Simulation summary

1. MnSiS$_3$, nanosheet: LDA ΔH$_f$ -0.61 eV/atom
2. monoclinic ordered Sn$_{1.5}$Ge$_{1.5}$N$_4$ (Pm, #6): HSE06@PBE calculated minimum direct band gap 1.927 eV
3. cubic boron arsenide, -2.4% biaxial strain parallel to (001): RPBE lowest zone-centre optic mode frequency (negative when imaginary) 685.9 cm-1
4. AlOCl, sheet, on the lattice of FeOCl: PBEsol average nearest-neighbor distance 2.042 Å, height difference Δz between the highest and lowest atoms 4.936 Å, mean distance between the aluminum site and the 2 closest atoms 1.905 Å
5. trigonal GeSi$_3$C$_3$Sn (P3m1, #156), P = 3 GPa: GFN1-xTB (tight binding) DOS within ~0.4 eV of E$_F$ 0.122 states/eV per atom
6. zinc-blende aluminum phosphide (F$\bar{4}$3m, #216), +0.5% biaxial strain parallel to (110): PBEsol (remark: without LO-TO splitting) highest Γ-point phonon frequency 431 cm-1 [observed: unstrained AlP (zincblende, F-43m): zone-centre TO phonon = 54.5 meV]
7. monoclinic MgZnSi$_2$O$_6$ (C2/c, #15): r2SCAN CBM effective mass 0.47 mₑ
8. laitakarite (Bi$_4$Se$_3$), +2% biaxial strain parallel to (11$\bar{2}$0): PBE+D3(BJ) total energy per atom referenced to zero strain 4.710 meV atom⁻¹, mean in-plane normal stress in the tension-positive convention 1.266 GPa
9. tetragonal ordered Hf$_{0.5}$Zr$_{0.5}$O$_2$ (I4$_1$/a, #88), applied [110]–[001] shear of +1.5%: LDA calculated E$_g$ 4.15 eV
10. ordered WTe$_{0.75}$S$_{1.25}$, nanosheet, isotropic in-plane strain of +0.75%: WC DOS within ~0.2 eV of E$_F$ 0.216 states/eV per atom
11. hexagonal MgCuP (P$\bar{6}$2m, #189): r2SCAN DOS within ~0.2 eV of E$_F$ 0.013 states/eV per atom
12. BaFeV3O10 (P-1): r2SCAN largest atomic spin magnetic moment 3.950 Bohr magnetons
13. trigonal ordered SnS$_{0.5}$Se$_{1.5}$ (P$\bar{3}$m1, #164): PBE+D3 volume per atom 26.0 Å³/atom
14. tetragonal Fe$_3$Co$_3$Ni$_4$ (P4mm, #99), -1% [001] uniaxial strain: PBE net magnetic moment μ 1.55 μ_B/atom [observed: unstrained Fe3Co3Ni4 (alloy, Fm-3m): saturation moment per atom = 1.459 μB (saturation magnetisation from 60-300 K extrapolated to 0 K)]
15. rhombohedral GaFeO$_3$ (R$\bar{3}$, #148): PBE largest atomic spin magnetic moment 4.098 Bohr magnetons [observed: GaFeO3 (Pc2_1n, Pna21): ordered moment = 3.9 μB (for Fe, Fe1 site)]
16. 2H-silicon carbide (P6$_3$mc, #186), -0.5% [0001] uniaxial strain: PBE mean ε$_{trans}$ 0.043 %
17. orthorhombic indium monoselenide (InSe) (Pnma, #62): LDA volume per atom 25.0 Å³/atom
18. monoclinic MgGa$_2$S$_2$Se$_2$ (C2, #5), +2.25% biaxial strain parallel to (001), zero out-of-plane strain: HSE06@PBE calculated E$_g$ 3.12 eV
19. tetragonal ordered Mg$_{0.75}$Zn$_{0.25}$O (P4/mmm, #123): HSE06 calculated E$_g$ 4.25 eV
20. orthorhombic Na$_3$VAs$_2$Cl$_2$ (Fmm2, #42), P = 0.5 GPa: PBE ρ 2.871 g/cm³, average nearest-neighbor distance 2.469 Å, minimum distance from V to its nearest neighbors 2.267 Å, longest V bond length in the first coordination shell 2.296 Å, relative change in volume ΔV/V$_0$ -16.79 %
21. Heusler Ni$_2$MgIn: PBE DOS within ~0.2 eV of E$_F$ 0.611 states/eV per atom, mean magnitude of the group velocity on the Fermi surface 5.685 10⁵ m/s, intraband plasma frequency ω$_p$ (isotropic average) 6.459 eV, bulk resistivity × MFP, directional mean 7.681 10⁻¹⁶ Ω m²
22. rhombohedral HgZnSeTe (R3m, #160): RPBE (remark: doubtful) polycrystalline shear modulus in the Voigt-Reuss-Hill approximation 14.08 GPa, polycrystalline Young's modulus (Hill) 37.56 GPa, C11 60.89 GPa, C12 29.29 GPa, C13 23.04 GPa, C33 67.03 GPa
23. monoclinic Y$_6$ScInN$_8$ (C2/m, #12), +4.5% uniaxial deformation along [100], cell otherwise fixed: PBEsol CBM effective mass 0.27 mₑ
24. tetragonal copper(II) sulfide (CuS) (P4$_2$/mmc, #131), P = 5 GPa: PBE DOS within ~0.2 eV of E$_F$ 0.380 states/eV per atom, mean magnitude of the group velocity on the Fermi surface 6.361 10⁵ m/s
25. trigonal HfSiC$_2$ (P3m1, #156): HSE06 calculated minimum direct band gap 1.616 eV
26. tetragonal Mn$_2$Pd$_3$Ag$_3$ (I4mm, #107), +1.5% [001] uniaxial strain: PBEsol DOS within ~0.2 eV of E$_F$ 0.348 states/eV per atom, spin polarization near the Fermi level -7.29 %, largest atomic spin magnetic moment 3.982 Bohr magnetons
27. hexagonal Mn$_3$Co$_3$AsSbP (P$\bar{6}$, #174), P = 2.5 GPa: PBE relative change in volume ΔV/V$_0$ -1.588 %
28. hexagonal AuCu$_3$InBi (P$\bar{6}$m2, #187): PBE ΔH$_f$ 0.20 eV/atom
29. rhombohedral Co$_2$PtNi$_2$ (R3m, #160): EAM (force field) lowest zone-centre optic mode frequency (negative when imaginary) 57.21 cm-1
30. rhombohedral ScRuFe$_2$O$_6$ (R3, #146): r2SCAN DOS within ~0.2 eV of E$_F$ 0.329 states/eV per atom, spin polarization near the Fermi level -97.02 %, largest atomic spin magnetic moment 3.865 Bohr magnetons
31. Ba2SbI (P4/mmm), +2.4% biaxial strain in the (001) plane: PET-OMAD-S (machine-learned potential) volume per atom 44.4 Å³/atom
32. IrPt2PdSi4 (Pm), -1% uniaxial strain along [010]: PBEsol DOS within ~0.2 eV of E$_F$ 0.238 states/eV per atom, total energy per atom referenced to zero strain 0.691 meV atom⁻¹, applied uniaxial stress (σ > 0 for tension) -1.477 GPa